First-principles data

Formula	Space group	System	Theory	Remark	Result	experiment
cubic spinel CdIn2O4	-	under 12 GPa pressure	hybrid DFT (HSE06)	-	computed E_gap 2.86 eV	-
orthorhombic BeSiN2	-	ε_biax = -1% in the (010) plane	hybrid DFT (HSE06)	-	computed smallest direct gap 6.704 eV; orientationally averaged effective hole mass (harmonic average) 0.722 m_e; strain energy per atom 3.104 meV per atom; ⟨σ_∥⟩ (tension positive) -5.873 GPa	-
YCo2B2	Fddd	-	hybrid DFT (HSE06)	doubtful: it includes the strain energy of another functional's geometry	formation energy per atom -0.31 eV/atom	-
VRhPtPd	P4mm	-	r²SCAN+rVV10	-	mean density of states in a window of roughly ±0.4 eV centred on E_F 0.909 states/eV per atom	-
rhombohedral As2Te3	-	+1.6% strain applied along the [0001] axis	r²SCAN+D3(BJ)	-	atomic volume 28.3 Å^3/atom	unstrained As2Te3 (C2/m): volume = 28.35 Å³/atom (300 K, diffraction)
CaCuO2	P21/m	at 2 GPa	SevenNet-0 (machine-learned potential)	-	atomic volume 12.6 Å^3/atom	-
TiNiB	P-3m1	-	TPSS	-	mean density of states in a window of roughly ±0.2 eV centred on E_F 0.591 states/eV per atom	-
Zn6NSbBi2	Fm-3m	-	DFT (r2SCAN)	-	atomic volume 20.4 Å^3/atom	-
MgTiBr6	R-3	-	vdW-DF3-opt1	-	atomic volume 26.0 Å^3/atom	-
MgZn5STe3Se2	Pm	-	hybrid DFT (HSE06)	-	formation energy per atom -0.79 eV/atom	-
CaSnZn2O4	Imm2	-	DFT (LDA)	doubtful: it includes the strain energy of another functional's geometry	formation energy per atom -1.81 eV/atom	-
V8Ge	I4/mmm	-	SevenNet-0 (machine-learned potential)	-	single-crystal elastic constant C44 20.75 GPa; Voigt-Reuss-Hill Poisson ratio ν_VRH 0.416	-
MnSe2	Cmmm	-	hybrid DFT (HSE06)	-	computed E_gap 0.00 eV	-
C12H10I2CdN2O4	P-1	-	DFT (LDA)	-	orientationally averaged effective hole mass (harmonic average) 0.754 m_e	-
Li7Mg5Ni4Ag2	Cm	ε_biax = +1% in the (001) plane	PET-OMAD-S (machine-learned potential)	-	atomic volume 15.0 Å^3/atom	-
Ni2Cu4Al9	P-3m1	-	DFT (LDA)	-	mean density of states in a window of roughly ±0.4 eV centred on E_F 0.241 states/eV per atom	-